Simulation summary

Formula  Symmetry  System  Theory  Result  measured
RbCuScF₆  P312  -  GGA-PBEsol  E_form -2.86 eV atom⁻¹  -
Fe₃Cu₄  R3  -  EAM (force field)  c44 32.79 GPa; ν_H 0.369; longitudinal wave velocity of the polycrystalline aggregate 4.667 km/s; transverse wave speed c_T in a polycrystalline solid 2.123 km/s; Θ_D (elastic) 312.0 K  -
RuCo2NiAl4  P4/mmm  -  GGA-PBEsol  unit-cell edge length a 5.729 Å; unit cell dimension c 2.908 Å; theoretical density 6.706 g/cc; mean nearest-neighbor separation 2.490 Å; distance from aluminum to the closest atom in its first coordination shell 2.486 Å; distance from Al to its farthest first-shell neighbor 2.501 Å  -
NbW₂Al  I4₁/amd  -  HSE12s  density of states N(E) averaged over approximately E_F ± 0.4 eV 0.639 states/eV per atom  -
CaAsF  Cmcm  -  HSE  theoretical band gap 0.00 eV  -
wolframite-type NiMoO₄  P2/c  -  PBEsol+U+SOC  magnetization M 0.33 μB per atom  -
TiMo₅NiPt  Pmm2  -  r²SCAN  density of states N(E) averaged over approximately E_F ± 0.2 eV 1.078 states/eV per atom  -
BaB₂GeO₆  R-3  -  SevenNet-l3i5 (machine-learned potential)  shear modulus (VRH average) 48.77 GPa; polycrystalline Young's modulus (Hill) 127.6 GPa; c11 265.1 GPa; c12 80.63 GPa; c13 74.28 GPa; c33 108.7 GPa  -
BaAg₂As₂  I4/mmm  under 2 GPa  r²SCAN  volume per atom 22.8 Å³/atom  BaAg2As2 (I4/mmm) at ambient pressure: volume = 23.02 Å³/atom (295 K, diffraction)
Cd₃PbSe₄  Pm-3m  -  PET-MAD-S 1.6 (machine-learned potential)  B_0 59 GPa  -
MgV₂P₂O₁₀  C2/m  -  rev-vdW-DF2+U  magnetization M 0.13 μB per atom  -
Mo2Ni  I4/mcm  -  r²SCAN  theoretical band gap 0.00 eV  -
Pd₂AgCu₂In  P-6m2  -  HSE12s  theoretical band gap 0.00 eV  -
ZrWCr₄  Pmma  -  GGA-PBEsol  density of states N(E) averaged over approximately E_F ± 0.4 eV 1.075 states/eV per atom  -
Au3Li7  C2/m  -  HSE  density of states N(E) averaged over approximately E_F ± 0.2 eV 0.286 states/eV per atom  -
BaRu₃Cu₂  P6/mmm  -  r²SCAN  theoretical density 9.146 g/cc; mean nearest-neighbor separation 2.695 Å; unit-cell edge length a 5.241 Å; unit cell dimension c 4.333 Å; average nearest-neighbor distance at the 8-coordinate Ru site 2.631 Å  -
V2Sn3Se10  P-3m1  -  rVV10  volume per atom 24.7 Å³/atom  -
CsGeN  P4/nmm  -  GGA-PBEsol  m_h* (harmonic average over directions) 2.203 m_0; shear modulus (VRH average) 5.21 GPa; polycrystalline Young's modulus (Hill) 13.06 GPa; ν_H 0.254; longitudinal wave velocity of the polycrystalline aggregate 2.010 km/s  -
HgZn₆Se₇  R3m  -  GGA-PBEsol  Θ_D (elastic) 244.6 K  -
Ge₃SbO₄F₃  P1  -  HSE  theoretical band gap 3.25 eV  -
Sm2FeGe4  Amm2  -  PBEsol+DMFT  largest long-lived d-shell local moment in the paramagnetic state 0.595 μ_B; maximum equal-time d-shell moment 1.786 μ_B; mass enhancement m*/m 1.345  -
UPt₂Si₂  I4/mmm  -  mBEEF  volume per atom 16.2 Å³/atom  UPt2Si2 (P4/nmm): volume = 17.07 Å³/atom (diffraction)
SrBiCuS₂Se  Cmcm  lattice fixed to that of SrYCuS₂Se  r²SCAN  m_e* 0.33 m_0  -
TaMoSi₂C₄  P3m1  P3m1 ordering, 10% unlike pairs  r²SCAN  density of states N(E) averaged over approximately E_F ± 0.4 eV 0.347 states/eV per atom; configurational energy relative to the ordered P3m1 structure containing 20% unlike pairs 7.473 meV atom⁻¹  -